Simulation summary

formula  space group  functional  result  measured
Cu-Au-Bi compound CuAuBi<sub>2</sub>  P-3m1, No. 164  r²SCAN  net magnetic moment μ 0.00 μB per atom  -
Ca-Sc-Al compound CaScAl<sub>4</sub>  R-3m, No. 166  isotropic Eliashberg theory in PBEsol  isotropic Eliashberg T<sub>c</sub> 0.0 K  -
Ti<sub>3</sub>Ta<sub>2</sub>Sb (titanium tantalum antimonide)  P4/mmm, No. 123  PBEsol  volume per atom 17.4 A^3/atom  -
Ti-Re-Tc compound TiReTc  P3m1, No. 156  r²SCAN  density ρ 12.48 g/cm³; energy above the convex hull of competing phases 43 meV atom⁻¹; cohesive energy (E<sub>coh</sub>) 6.58 eV per atom; electronic DOS g(E<sub>F</sub>) 0.34 per eV per atom  -
Cs3Cd2I2Br5  I4/mmm  r²SCAN+rVV10  net magnetic moment μ 0.00 μB per atom  -
ZrSiS  P4/nmm  r²SCAN  phonon-limited resistivity at 300 K along the most conductive direction (r2SCAN) 13.75 uOhm cm; ρ<sub>max</sub>/ρ<sub>min</sub> over crystal directions in r2SCAN 7.42; phonon-limited resistivity at 77 K from the Ziman formula (r2SCAN) 1.42 uOhm cm; relative temperature coefficient of the electron-phonon resistivity, d(ln ρ)/dT, at 300 K 0.418 % per K; Drude momentum relaxation time at T = 300 K calculated with r²SCAN 39.8 fs; r2SCAN plasma frequency 2.52 eV  plasma energy 3.17 eV (in the basal plane, 295 K, polarised reflectivity)
Zn<sub>2</sub>BeWN<sub>4</sub> (zinc beryllium tungsten nitride)  Pc, No. 7  r²SCAN  density ρ 7.17 g/cm³; energy above the convex hull of competing phases 6 meV atom⁻¹; cohesive energy (E<sub>coh</sub>) 4.83 eV per atom  -
NaSiBO<sub>4</sub>  P6<sub>3</sub>, No. 173  r²SCAN  clamped-ion dielectric permittivity ε(∞) 2.54  -